Computed values

With MEAM (force field), we obtain for FeCo4 (C2/m) a lowest optical phonon at the zone centre (negative if imaginary) of 138.4 cm⁻¹.
Calculations on monoclinic ordered Sn0.5Ge0.5Se2 (P2/m) with optB88-vdW yield a formation energy of -0.22 eV per atom.
With MACE-MPA-0 (machine-learned potential), we obtain for monoclinic ordered In0.875Al0.125P0.25As0.75 (Pm) a bulk modulus of 59 GPa.
With PET-OMAD-S (machine-learned potential), we obtain for Zn substituting for Ga (Zn_Ga) (next to 3 As and 1 Sb) in trigonal AsGa3Sb2 (P3m1) (substituted fraction x = 1/12) a substitution energy of 0.28 eV.
With DFT-PBEsol, we obtain for rhombohedral COTi2 (R-3m) (remark: without LO-TO splitting) a highest zone-center phonon frequency of 699 cm⁻¹.
Calculations on rhombohedral ordered InSe0.5S0.5 (R3m) with PBE+D3(BJ) yield a lattice constant a of 3.957 Å, a lattice constant c of 24.51 Å, a density of 5.105 g/cm³, a mean distance to the nearest neighbour of 2.598 Å and a mean spacing of the layers of 8.170 Å.
With DFT-PBEsol, we obtain for Fe substituting for Ga (Fe_Ga) in orthorhombic ordered Ga0.5Al0.5N (Pmc2_1) (substituted fraction x = 1/8) a net spin moment of the cell of 5 μB and a largest spin moment on one atom of 3.658 μB.
Calculations on the (100) facet of orthorhombic CdSb (cadmium antimonide) (Pbca) (t_film = 12.8 Å) with DFT (LDA) yield an ionization potential of 4.82 eV.
With r2SCAN+D3(BJ), we obtain for a neutral Ir vacancy in K4IrO4 (I4/m) (36-atom cell) a net spin moment of the cell of 9.058 μB and a largest spin moment on one atom of 0.873 μB.
Calculations on the (110) surface of Pb4SSe3 (P4/mmm) (9.1 Å film) with hybrid DFT (HSE06) yield a calculated smallest direct gap of 1.262 eV.
Calculations on Ga substituting for Ge (next to 1 Mo, 5 Si and 4 W) in WMoGe2Si2 (P4mm) (6.25% Ga) with DFT-PBE yield a density of states within about 0.4 eV of the Fermi level of 0.192 states/eV per atom.
Calculations on orthorhombic ordered NiGe0.5Si0.5(100) (Pmn2_1) (t_film = 10.2 Å) with DFT-PBE yield a work function of 4.67 eV.
Calculations on scheelite-type GeO4Zr with rev-vdW-DF2 yield a volume of 10.7 Å³ per atom. Experimentally, GeO4Zr (I41/a) has a volume of 10.41 Å³/atom (diffraction).
With RPBE, we obtain for a neutral Zr-on-Ti antisite defect (Zr_Ti) in rhombohedral ordered Zr0.5Ti0.5N (R-3m) (28 atoms per supercell, pure elements as reference) (remark: doubtful: it includes the strain energy of another functional's geometry) a formation energy of 0.20 eV.
Calculations on the (010) surface of ZrTi7N4 (Amm2) (7.0 Å film) with DFT-PBE yield a density of states within about 0.2 eV of the Fermi level of 0.880 states/eV per atom.
Calculations on a slab cut parallel to the (110) plane of LiZnP (lithium zinc phosphide) (around 14 angstroms thick, outermost lithium swapped out for copper) with DFT-PBE yield an ionization potential of 4.68 eV.
With SCAN, we obtain for the (10-10) surface of ZrTa2C3 (P-3m1) (11.0 Å film) a density of states within about 0.2 eV of the Fermi level of 0.260 states/eV per atom.
Calculations on BC8 Ge(110) (slab thickness 4.9 Å, H-passivated) with DFT-PBEsol yield an ionization potential of 4.83 eV.
With SevenNet-0 (machine-learned potential), we obtain for the (10-10) surface of delta′-NbN (P63/mmc) (7.7 Å film) a surface energy of 1.18 J/m².
Calculations on a neutral C-on-Si antisite defect (C_Si) (site 1 of 3) in trigonal C5GeSi6 (P31m) (simulation box of 36 atoms) with MS2 yield a calculated widest gap near the Fermi level of 1.150 eV and a calculated gap between filled and empty levels of 1.150 eV.
Calculations on CuPt-ordered GaP0.5As0.5 with SCAN yield a calculated smallest direct gap of 1.411 eV. In the lab, GaP0.5As0.5 (alloy, F-43m) shows a smallest direct gap of 2.04 eV (polycrystal, 1e+17 carriers per cm³, 300 K, electroreflectance).
With GFN1-xTB (tight binding), we obtain for a neutral Si-on-C antisite defect (Si_C) (site 3 of 3) in monoclinic C3Ge2Si (Cm) (simulation box of 36 atoms) a calculated widest gap near the Fermi level of 0.595 eV and a calculated gap between filled and empty levels of 0.595 eV.
With DFT-PBE, we obtain for Zn substituting for Mn (Zn_Mn) in tetragonal Mn2Al5 intermetallic (P4/mbm) (Zn doping level: 12.5%) a lattice constant a of 8.820 Å, a lattice constant c of 2.703 Å, a mean distance from the doped site to its 12 nearest neighbours of 2.730 Å and a change in volume per atom of 0.943 %.
With DFT-PBE, we obtain for the (100) facet of orthorhombic Ta2O5 (tantalum oxide) (Pmmn) (t_film = 9.7 Å) a surface energy of 0.72 J/m².